Calculated properties

Experiment gives LiCl (Fm-3m) a volume of 17.00 Å³/atom (diffraction).
Task: estimate the LDA result for LiCl in I4/mmm.
Answer: volume 18.5 Å³/atom

Q: What does GGA-PBE give for ordered Mg$_{0.5}$Cd$_{0.5}$Te in R3m?
A: The volume is 35.1 Å³/atom.

In experiments on InP (P63mc), the band gap is 1.42 eV (nanostructure, 300 K, photoluminescence).
Q: What does r²SCAN+SOC give for wurtzite indium phosphide?
A: The computed band gap is 0.91 eV.

Q: What does GGA-PBEsol give for PdNiGe in P4/nmm (remark: doubtful)?
A: The density of states within about 0.2 eV of the Fermi level is 0.169 states/eV per atom.

Q: What does r²SCAN give for Cd$_{3}$S$_{2}$Se in P-3m1?
A: The shear modulus (Hill average) is 36.76 GPa, the Young's modulus (Hill average) is 95.31 GPa, the elastic constant C11 is 126.2 GPa, the elastic constant C12 is 53.50 GPa and the elastic constant C13 is 54.41 GPa.

Task: estimate the GGA-PBE result for CsLiO in P63/mmc (remark: doubtful).
Answer: hole mass (harmonic mean over directions) 0.863 m_e

Task: estimate the GGA-PBEsol result for CoNi3Cu2Sn2 in Pm (+2.4% biaxial strain in the (010) plane).
Answer: density of states within about 0.2 eV of the Fermi level 0.742 states/eV per atom, spin polarisation near the Fermi level -15.96 %, largest spin moment on one atom 0.496 μB, energy relative to the unstrained cell 10.96 meV/atom and mean in-plane stress, positive in tension 5.439 GPa

Task: estimate the PET-OMat-S (machine-learned potential) result for MgPbSSe in Pmm2 (remark: without LO-TO splitting).
Answer: highest zone-center phonon 315 cm-1

Task: estimate the GGA-PBEsol result for Hf$_{2}$BaO$_{5}$ in C2/m.
Answer: volume 14.7 Å³/atom

Task: estimate the rSCAN result for Y2Co2O3S3 in P-4m2.
Answer: density of states within about 0.2 eV of the Fermi level 0.515 states/eV per atom, spin polarisation near the Fermi level -43.84 % and largest spin moment on one atom 0.838 μB

Task: estimate the optB88-vdW result for ReWSe$_{4}$ in P-6m2.
Answer: bulk modulus 37 GPa

Task: estimate the Tersoff (force field) result for zinc-blende Si$_{0.5}$Ge$_{0.5}$ ([110]–[001] shear strain: +1.12%).
Answer: energy relative to the unstrained cell 0.580 meV/atom and shear stress 0.780 GPa